crystal & symmetry & case & lab value & theory & volume [Å³/atom] \\
\hline
trigonal Ge4SiC3 & P3m1, No. 156 & under an applied pressure of 1.5 GPa & - & PET-OMat-S (machine-learned potential) & 13.9 \\
monoclinic Ni6Pd2Ge7Si & Pm, No. 6 & (001) biaxial strain, ε = +1% & - & DFT (r2SCAN) & 14.0 \\
vacancy-ordered double perovskite Cs2PtCl6 & Fm-3m & +1% uniaxial strain along [111] & unstrained Cs2PtCl6 (Fm-3m): volume = 29.35 Å³/atom (diffraction) & PET-MAD-S 1.6 (machine-learned potential) & 30.9 \\
trigonal TaTiZrN3 & P3m1, No. 156 & - & - & DFT (PBEsol) & 10.5 \\
monoclinic VTaS5 & Pm, No. 6 & under an applied pressure of 1 GPa & - & DFT (PBE) & 21.6 \\
orthorhombic CuGaO2 (copper gallium oxide) & Cmc21, No. 36 & under an applied pressure of 2.5 GPa & CuGaO2 (R-3m) at ambient pressure: volume = 11.32 Å³/atom (diffraction) & DFT (PBEsol) & 11.2 \\
monoclinic CuKH2O2 & C2, No. 5 & - & - & DFT (PBEsol) & 13.8 \\
cubic TiGe & F-43m, No. 216 & - & - & CHGNet 0.3.0 (machine-learned potential) & 25.9 \\
trigonal Ga5BAs6 & P3m1, No. 156 & (10-10) biaxial strain, ε = +1.5% & - & SevenNet-l3i5 (machine-learned potential) & 22.4 \\
rhombohedral NaKP2O6 & R3, No. 146 & - & - & DFT (PBE) & 11.5 \\
triclinic ZnCdMgO3 & P1, No. 1 & Cm chemical order, 56% hetero-pairs & - & SevenNet-l3i5 (machine-learned potential) & 13.7 \\
C14 Mn2Ta & - & (10-10) biaxial strain, ε = -2% & unstrained Mn2Ta (P63/mmc): volume = 13.26 Å³/atom (diffraction) & DFT (PBEsol) & 12.4 \\
GdCo6Ni3As5 & P63/mmc & - & - & PBE+U & 14.2 \\
monoclinic VTiO4 & P21/c, No. 14 & - & - & DFT (PBE) & 10.3 \\
zinc-blende CdS & F-43m & - & volume = 24.81 Å³/atom (diffraction) & DFT (PBE) & 26.1 \\
orthorhombic ordered Ag2S0.5Se0.5 & Amm2, No. 38 & - & - & DFT (PBE) & 23.7 \\